How well do first-principles methods describe tavorite-type Fe(SO4)F (C2/c)?

Curie-Weiss temperature: calculated: r²SCAN+U -258 K | experiment: -194 K (fitted from 200 to 300 K, from the magnetic susceptibility, on a powder)
Néel temperature: calculated: r²SCAN+U 114 K | experiment: 100 K (by magnetic susceptibility)